First-principles data

Calculations on Y5RuCu4 (P4/mmm, #123) with DFT (r2SCAN) yield a lattice constant a of 3.450 Å, a cell parameter along the c axis of 17.25 Å, a ρ of 6.468 g/cm3, an average nearest-neighbor distance of 2.975 Å and a minimum nearest-neighbour distance of 2.943 Å. With DFT-PBEsol, we obtain for a Sn dopant on a Sb site (Sn(Sb)) (site 2 of 3) in La2MnPd3Sb4 (C222, #21) (1-in-12 replacement) (remark: not the ground state) a lattice constant a of 6.406 Å, a unit-cell parameter b of 6.423 Å, a cell parameter along the c axis of 10.81 Å, an average distance from the impurity site to the 4 nearest atoms of 2.675 Å and a volumetric strain based on volume per atom of -0.284 %. Calculations on Ba2ScAgO4 (P4/mmm) with DFT (r2SCAN) yield a lattice constant a of 4.128 Å and a cell parameter along the c axis of 8.415 Å. Calculations on a Ti dopant on a Sc site (Ti(Sc)) (8-fold site) in Sc3Zn2In (P4/mmm, #123) (1-in-12 replacement) with DFT (r2SCAN) yield a lattice constant a of 3.304 Å, a cell parameter along the c axis of 10.69 Å, an average distance from the impurity site to the 8 nearest atoms of 2.784 Å and a volumetric strain based on volume per atom of -1.355 %. Calculations on CrGa3 (P42/mnm) with DFT (r2SCAN) yield a lattice constant a of 6.148 Å and a cell parameter along the c axis of 7.066 Å. Calculations on C substituting for Ge (site 2 of 2) in SnGe2Si5 (Pmm2) (1 in 8) with DFT (r2SCAN) yield a lattice constant a of 3.921 Å, a unit-cell parameter b of 3.936 Å, a cell parameter along the c axis of 11.14 Å, an average distance from the impurity site to the 4 nearest atoms of 2.035 Å and a volumetric strain based on volume per atom of -3.986 %. With DFT (r2SCAN), we obtain for Bi2Ge3O9 (P63/m, #176) a lattice constant a of 6.993 Å and a cell parameter along the c axis of 9.912 Å. Measurements on it find a = 7.006, c = 9.786 Å (diffraction). With DFT-PBEsol, we obtain for a C dopant on a N site (C(N)) in LiUN2 (I41/amd, #141) (1-in-16 replacement) a lattice constant a of 4.327 Å, a cell parameter along the c axis of 11.02 Å, an average distance from the impurity site to the 5 nearest atoms of 2.238 Å and a volumetric strain based on volume per atom of 0.223 %.